DFT results

| Crystal | Symmetry | Case | expt. | Method | Remark | Result |
|---|---|---|---|---|---|---|
| 3R-CuInO₂(101̄0) surface | - | 3.8-Å-thick slab | - | PBE+U | - | work function 4.88 eV |
| Hg3SSeTe | P3m1 | (11-20) surface, 4.5 Å film | - | HSE06 | - | calculated band gap 1.94 eV |
| 2H-WS₂ | P6₃/mmc | isolated sheet, 2-layer | - | rev-vdW-DF2 | - | mean distance to the nearest neighbour 2.417 Å; height between the outermost atoms 9.376 Å; mean spacing of the layers 6.221 Å |
| vacancy-ordered double perovskite Cs2SnCl6 | Fm-3m | - | volume 30.77 Å³/atom (diffraction) | PBEsol | - | volume 30.8 Å³ per atom |
| Al₂TaNbO₈ | Cm | Cd_Al (site 1 of 2), 1 of 6 replaced | - | AM05 | - | calculated widest gap near the Fermi level 3.092 eV; calculated gap between filled and empty levels 0.218 eV |
| SnGeSSe | Pm | neutral S vacancy (next to 2 Ge and 1 Sn), 32-atom cell, from the pure elements | - | r2SCAN | doubtful: it includes the strain energy of another functional's geometry | formation energy 2.30 eV |
| Ge2SiN4 | Pm | O substituting for N (site 2 of 8), 6.25% O | - | PBEsol | - | lattice constant a 7.987 Å; lattice constant b 3.028 Å; lattice constant c 8.012 Å; mean distance from the doped site to its 3 nearest neighbours 1.926 Å; change in volume per atom 1.843 % |
| TaNb₂V₃N₆ | Amm2 | - | - | WC | doubtful: it includes the strain energy of another functional's geometry | energy of mixing from TaNb5N6 and TaV5N6 in the P-62m structure 22.34 meV/atom |
| CoNiGeSi(100) surface | P2₁ | 13.7-Å-thick slab | - | LDA | - | work function 4.86 eV |
| 2H-SnS₂ | P3̄m1 | - | - | PBE+D3(BJ) | - | hole mass (harmonic mean over directions) 0.719 m_e |
| Zr2HfNbO8 | I-42m | - | - | AM05 | - | calculated band gap 0.00 eV |
| ZrTi3Ge4Si4 | C222 | - | - | r2SCAN | - | volume 15.5 Å³ per atom |
| KNaTaNbO₆ | R3m | - | - | PBEsol | doubtful | mean electron effective mass 0.52 electron masses |
| SnSi₃ | Cmcm | neutral Fᵢ, cell size N_atoms = 32 | - | r2SCAN | - | largest shift of a host atom 0.950 Å |
| TiCo(110) surface | Pm3̄m | 12.5-Å-thick slab | - | PBEsol | - | work function 4.18 eV |
| Bi3SbPO4Cl | P1 | - | - | HSE06@PBE | - | calculated band gap 1.59 eV |
| TiVO₄ | I4̄m2 | - | - | PBEsol | - | volume 10.9 Å³ per atom |
| Nb(001) surface | Im3̄m | 8.2-Å-thick slab | - | PBE | doubtful | density of states within about 0.2 eV of the Fermi level 0.890 states/eV per atom |
| CdTe | - | (110) film, about 12 Å thick | - | PBEsol+D3(BJ) | - | ionization potential 5.31 eV |
| TiSi₃O₈ | Cmmm | - | - | PBEsol | - | calculated widest gap near the Fermi level 1.706 eV; calculated gap between filled and empty levels 1.706 eV |
| Cd₃S₂Te(112̄0) surface | P3̄m1 | 6.0-Å-thick slab | - | PBE | - | density of states within about 0.2 eV of the Fermi level 0.463 states/eV per atom |
| Zn₃Ga₂GeO₈ | Cm | - | - | SevenNet-0 (machine-learned potential) | - | volume 11.2 Å³ per atom |
| In₃GaS₄ | - | isolated sheet | - | PBEsol | doubtful: the cell and its end members may not have kept one structure | energy of mixing from InS and GaS as such sheets 12.84 meV/atom |
| V₅B₂Si T2 phase | - | - | - | r2SCAN | - | density of states within about 0.4 eV of the Fermi level 0.400 states/eV per atom |